DFT results

* zinc antimonate (ZnSb2O6) [P42/mnm, #136], (100) slab, film thickness 7.0 Å: DFT-PBEsol calculated smallest valence-to-conduction band gap at the same k-point 1.631 eV [observed: bulk ZnSb2O6 (P42/mnm): band gap = 3.31 eV (single crystal, 295 K, UV-vis absorption edge)]
* Zn4SSe2Te [P3m1]: r2SCAN+rVV10 calculated smallest valence-to-conduction band gap at the same k-point 0.762 eV
* HInO2 [Pmn21], (100) surface, 9.9 Å film: revPBE calculated smallest valence-to-conduction band gap at the same k-point 1.840 eV [observed: HInO2 (Pmn21): optical gap = 3.7 eV (at an unstated temperature, by diffuse reflectance, on a powder)]
* GeSi3 [R3m, #160]: HSE06@PBE calculated smallest valence-to-conduction band gap at the same k-point 1.776 eV